With r2SCAN+rVV10, we obtain for MgNaSb in P4/nmm, No. 129 a calculated density of 3.46 g/cm3, a formation energy with respect to competing phases of -121 meV atom⁻¹ and a cohesive energy Ec of 2.56 eV per atom. Calculations on the (10-1) surface plane of Ag2SeTe2 in R-3m, No. 166 with r2SCAN+rVV10 yield a surface formation energy of 0.4 J/m². With a search for surface states (r2SCAN+rVV10), we obtain for Mg2ZnBeTe4 in Pmn21 (remark: may differ on a face or cut of like energy) a calculated total in-gap energy width of surface states of 0.12 eV, a calculated in-gap extent of occupied surface states above the bulk VBM of 0.06 eV and a calculated extent of unoccupied surface states into the band gap of 0.05 eV. With PBEsol, we obtain for the (110) surface plane of Al2CaCu2Mg in Cmmm, No. 65 a surface formation energy of 1.1 J/m². With r2SCAN+rVV10, we obtain for the (210) surface plane of cubic perovskite BaNbO3 in Pm-3m, No. 221 a work function Φ of 2.2 eV. With r2SCAN+U, we obtain for AsO5V in P2_12_12_1, No. 19 an atomic volume of 13 Å3/atom. Measurements on AsO5V (P21/c) find a volume of 11.92 Å³/atom (298 K, diffraction). With r2SCAN+rVV10, we obtain for the (110) surface plane of Cl2Si in Cmcm, No. 63 a surface formation energy of 0.1 J/m². Calculations on La2YMgO5Cl in Pcca with r2SCAN+rVV10 yield a degree of elongation of the equilibrium particle shape of 1, an equilibrium crystal shape (ECS) flatness of 3.2, a percentage of total facet area from the dominant form in the equilibrium morphology of 61 %, an area-weighted mean surface energy from the Wulff construction of 0.65 J/m², a formation energy at a particle size of 5 nm of -3.370 eV per atom and a sphericity (Wulff construction) of 0.73. With HSE06+D3, we obtain for BS4W in P1, No. 1 a calculated band-gap energy of 2.5 eV. Calculations on N4SiSnZn2 in Pmn2_1, No. 31 with HSE06 yield an assured HSE06 electron DOS effective mass of 0.25 m_0 and a minimum vertical separation between the two lowest conduction bands near the CBM (HSE06, up to 5 eV) of 1.95 eV. Calculations on N5Pa4Zr in I4/m, No. 87 with PBEsol yield a magnetic moment of 0.0 μ_B/atom. Calculations on BN4PZn2 in I-4, No. 82 with r2SCAN yield a calculated density of 5.30 g/cm3, a formation energy with respect to competing phases of 91 meV atom⁻¹ and a cohesive energy Ec of 4.62 eV per atom. Calculations on Sn3O2F2 in C2/c with HSE06 yield a calculated smallest direct gap of 1.31 eV and a calculated Eg (with SOC) of 1.30 eV. Calculations on BaGeY in P4/nmm, No. 129 with r2SCAN yield a largest site-resolved magnetic moment of 0.30 Bohr magnetons, a spontaneous magnetization of 0.00 T, an unsigned degree of spin polarisation at EF of 0.00 % and an E(lowest non-FM order) − E(FM) of -5.1 meV per magnetic atom. Calculations on Co4Fe3Zn in Im-3m, No. 229 with r2SCAN yield a calculated density of 8.52 g/cm3, a formation energy with respect to competing phases of 54 meV atom⁻¹, a cohesive energy Ec of 4.42 eV per atom and a density of states at the Fermi level of 0.87 per eV per atom. Calculations on Mg4S3Te in Pmn2_1, No. 31 with r2SCAN yield a shear modulus of 18 GPa and an elastic modulus (E) of 49 GPa.